First-principles data

GeSiN2O [P1], P1 order with 71% unlike pairs; DFT (PBE); calculated band gap 3.90 eV
inverse perovskite Ca₃PbO; PBEsol0; calculated band gap 0.00 eV
CdZn₃Se₄ [No. 215], (001) plane strained biaxially by +1.6%, remaining dimensions unchanged; DFT (PBEsol); calculated band gap 0.83 eV; vs observed: CdZn3Se4 (alloy, F-43m): band gap = 2.46 eV (film, 15 K, photoluminescence)
KAlHf₂O₆ [No. 123]; r2SCAN meta-GGA; calculated band gap 0.56 eV
zinc-blende ZnS [No. 216], +1% equibiaxial strain in (001); DFT (PBE); calculated band gap 2.27 eV; vs observed: unstrained ZnS (β, F-43m): band gap = 3.66 eV
HfSnSe₄ [No. 12]; DFT-LDA; calculated band gap 0.22 eV
NbWS₂Se₂ [No. 6], +0.75% strain applied along the [010] axis; PBE+D3(BJ); calculated band gap 0.00 eV
zinc-blende InSb, +2.4% strain applied along the [111] axis; HSE06 hybrid DFT; calculated band gap 0.00 eV; vs observed: unstrained InSb (sphalerite, F-43m): band gap = 0.17 eV (300 K, direct)
Sc₃Al₂N₅ [No. 166]; DFT-LDA; calculated band gap 0.17 eV
Ge₂SbS₂I₃ [No. 63]; HSE06@PBE; calculated band gap 1.37 eV
CoNi₃Ge₂Si₂ [No. 6], -1.5% strain applied along the [010] axis; DFT (PBE); calculated band gap 0.00 eV
Al₂NP [No. 156]; r²SCAN+SOC; calculated band gap 0.00 eV
Zr₃GeO₈ [No. 71], -1% strain applied along the [010] axis; PBE0@PBE; calculated band gap 4.63 eV
CaBaZr₂O₆ [No. 38]; PBE0@PBE; calculated band gap 5.99 eV
Ga4TeSeS2 [P3m1], -2.4% biaxial strain in the (0001) plane; PBEsol0; calculated band gap 1.49 eV
Pd2In3Al [Cmmm]; AM05; calculated band gap 0.00 eV
SnSiO₄ [No. 7], +1.5% equibiaxial strain in (001); r2SCAN meta-GGA; calculated band gap 3.81 eV
HfW5N6 [C2/m]; DFT (PBE); calculated band gap 0.00 eV
TaVC₂ [No. 123], same cell size and shape as TaNbC₂; WC; calculated band gap 0.00 eV
epsilon-Ni₃N, +1% equibiaxial strain in (0001); PBE+rVV10L; calculated band gap 0.00 eV
rock-salt SrS; HSE06@PBE; calculated band gap 3.56 eV; vs observed: band gap = 4.1 eV (298 K)
Au₈O₃S [No. 111], -0.8% equibiaxial strain in (001); HSE06@PBE; calculated band gap 1.42 eV
Rb₂PtS₂ [No. 71], -1.2% strain applied along the [100] axis; HSE06@PBE; calculated band gap 2.32 eV
B₂NP [No. 156], +0.5% strain applied along the [11̄00] axis; B3PW91; calculated band gap 1.61 eV